Formula  Symmetry  observed  Functional  Remark  Atomic volume [Å3/atom]
Co  Fm-3m  volume = 11.13 Å³/atom (diffraction)  EAM (force field)  -  11.3
ordered Zr0.25Ti0.75N  C2/m  -  PBE  -  10.3
InAlS3  R32  -  LDA  -  19.1
Y3In2N5  Immm  -  MACE-MPA-0 (machine-learned potential)  -  14.1
ordered Ge0.2Si0.8  C2/m  -  PBEsol  -  20.9
Cd3Hg2SeTe4  I-4m2  -  Stillinger-Weber (force field)  -  32.5
Te (tellurium)  Pm-3m  Te (P3121): volume = 34.00 Å³/atom (diffraction)  SevenNet-l3i5 (machine-learned potential)  -  32.7
ordered Ga0.5Al0.5As  Cm  -  PBEsol  -  23.0
Ba3PbTi4O12  I4mm  -  PBE+U  doubtful: it relaxed to a cell whose proportions differ from the given one's by over 8%  13.2
InI (indium(I) iodide)  Cmcm  volume = 37.20 Å³/atom (diffraction)  r²SCAN+rVV10+SOC  -  36.0
AgF  Pm-3m  AgF (Fm-3m): volume = 14.89 Å³/atom (diffraction)  PBE  -  13.9
delafossite PdCoO2  -  -  PBE  -  10.5